Calculated properties

Task: estimate the LDA result for Zn2SeTe (P3m1).
Answer: volume per atom 24.3 Å³ per atom

Task: estimate the PBEsol result for MgZnGe2O6 (No. 146) (remark: without LO-TO splitting).
Answer: maximum zone-center phonon frequency (no LO-TO splitting) 680 cm-1

Task: estimate the PET-OMAD-S (machine-learned potential) result for AlGa3AsP3 (R3m).
Answer: volume per atom 20.8 Å³ per atom

Q: What does PBE give for SnGe9Si6 (No. 156) (uniaxial strain ∥ [0001]: -0.5%)?
A: The calculated energy band gap is 0.00 eV.

Task: estimate the r²SCAN result for the iron antimonide FeSb2 (No. 58).
Answer: density of states within about 0.2 eV of the Fermi energy 0.399 states/eV per atom, spin polarization ratio near the Fermi energy -58.74 % and highest spin moment of any atom 1.463 μB

Task: estimate the PBE+D3(BJ) result for Td-WTe2.
Answer: density of states within about 0.4 eV of the Fermi energy 0.292 states/eV per atom

Task: estimate the PBEsol result for a 2D sheet of C (in-plane uniaxial ε = -1%, ⊥ shortest lattice translation).
Answer: minimum optical phonon frequency ω_min at the Γ point (imaginary modes negative) 873.3 cm-1

Q: What does LDA give for Ga7P6As (No. 44) (ε = +2% along [100], all other strain components zero)?
A: The CBM effective mass is 0.07 m₀.

Task: estimate the PBE result for the hafnium tantalum nitride HfTa3N4 (No. 166).
Answer: calculated energy band gap 0.00 eV

Q: What does PBEsol give for the W-Ti compound W4Ti (No. 166)?
A: The formation energy from the elements is -0.11 eV atom⁻¹.

Q: What does PET-MAD-S 1.6 (machine-learned potential) give for the gold scandium selenide AuScSe2 (No. 156)?
A: The formation energy from the elements is -1.05 eV atom⁻¹.

Task: estimate the PBEsol result for Zn4S3Se (P3m1) (+1.5% biaxial strain in the (11-20) plane, other dimensions held).
Answer: mean distance to the closest neighbouring atom 2.360 Å, minimum first-shell coordination distance d_min of S 2.344 Å and maximum first-shell S–neighbour separation r_max 2.366 Å

Q: What does PET-MAD-S 1.6 (machine-learned potential) give for KAg3Se2 (C2/m) (+1.6% biaxial strain in the (010) plane)?
A: The volume per atom is 24.8 Å³ per atom.
Experiment gives unstrained KAg3Se2 (C2/m) a volume of 23.98 Å³/atom (diffraction).

Q: What does r²SCAN give for the Ga-Sn compound GaSn (No. 44)?
A: The density of states within about 0.2 eV of the Fermi energy is 0.463 states/eV per atom.

Task: estimate the PBE result for AuAlHf2O6 (Pmm2) (at 5 GPa).
Answer: volume per atom 13.0 Å³ per atom

Q: What does PBEsol give for the Cu-Ni-Sn-Bi compound CuNi3Sn2Bi (No. 8) (uniaxial strain ∥ [001]: -2%)?
A: The volume per atom is 16.7 Å³ per atom.

Q: What does PET-OMAD-S (machine-learned potential) give for the tin lead sulfide SnPbS2 (No. 129)?
A: The minimum optical phonon frequency ω_min at the Γ point (imaginary modes negative) is -39.88 cm-1.

Q: What does PET-OMat-S (machine-learned potential) give for ZrNbN2 (P4/mmm) (-3% uniaxial strain along [110])?
A: The volume per atom is 11.4 Å³ per atom.

Task: estimate the HSE06@PBE result for InTe (R3m).
Answer: calculated energy band gap 0.71 eV
In the lab, InTe (tetragonal TlSe-type, I4/mcm) shows a band gap of 0.4 eV (77 K, scanning tunnelling spectroscopy).

Q: What does HSE06@PBE give for the indium gallium aluminum antimonide In3GaAl2Sb6 (No. 8)?
A: The calculated lowest direct bandgap is 0.674 eV.

Q: What does PBEsol give for the Fe-Co-Ni compound FeCoNi (No. 25)?
A: The magnetic moment is 1.63 μ_B/atom.
When Fe0.333Co0.333Ni0.333 (alloy, Fm-3m) is measured, the saturation moment per atom is 1.702 μB (5 K, SQUID magnetometry).

Q: What does PBE+rVV10L give for K2Ge2Se5 (P21/m) (+6.75% shear strain between [001] and [010]) (remark: doubtful: the k-points may have missed a band edge, or a crossing of bands)?
A: The calculated energy band gap is 1.73 eV.

Q: What does EAM (force field) give for Ag (No. 229)?
A: The energy relative to fcc is 32.90 meV/atom.

Task: estimate the PBE+U result for the potassium nickel zinc oxide K2Ni4Zn2O7 (No. 136).
Answer: magnetic moment 0.00 μ_B/atom